Calculated properties

Compound & Symmetry & Case & Method & Remark & Calculated smallest direct gap [eV] & experimental value \\
\hline
rhombohedral ordered Sn$_{0.5}$Si$_{2.5}$N$_4$ & R$\bar{3}$m & - & GGA-PBEsol & - & 2.421 & - \\
MgCdGa4O8 & F-43m & +1% biaxial strain in the (001) plane & GGA-PBE & - & 2.068 & - \\
cubic magnesium phosphide & Pn$\bar{3}$m & - & HSE & - & 1.870 & Mg3P2 (Ia-3): band gap = 1.6 eV (approximate value) \\
wurtzite boron nitride & - & +1.5% biaxial strain in the (0001) plane, other dimensions held & GW (G0W0@PBE) & - & 9.923 & BN (hexagonal (h-BN), P63/mmc): smallest direct gap = 6.4 eV (film, 300 K, photocurrent spectroscopy) \\
monoclinic ordered Al$_{1.75}$Ga$_{0.25}$NP & Pm & +4.5% shear strain between [010] and [001] & HSE & doubtful: the step to a band edge, which was taken from another method's bands, may not hold here & 0.410 & - \\
tetragonal ordered In$_{0.5}$Al$_{0.5}$P & P$\bar{4}$m2 & - & HSE06@PBE & - & 2.516 & In0.5Al0.5P (alloy, F-43m): smallest direct gap = 2.61 eV (film, 6e+17 carriers per cm³, p-type cladding layer in laser structure, photoreflectance) \\
orthorhombic ordered Ba$_{0.5}$Sr$_{0.5}$ZrO$_3$ & Amm2 & - & optB86b-vdW & - & 3.580 & - \\
orthorhombic TaCu$_3$Se$_2$S$_2$ & Cmm2 & - & HSE & - & 3.166 & - \\
rhombohedral ScInCd$_3$O$_6$ & R3m & at 10 GPa & GGA-PBE & - & 0.697 & - \\
trigonal Al$_3$YLa$_2$O$_9$ & P$\bar{3}$m1 & -0.8% uniaxial strain along [11-20] & PBE0@PBE & - & 5.918 & - \\
Zn$_{2}$HfSnO$_{6}$ & R3 & -0.8% biaxial strain parallel to (11$\bar{2}$0) & PBE0@PBE & - & 5.371 & - \\
monoclinic ZnCdMgO$_3$ & Cm & - & r²SCAN & - & 1.245 & - \\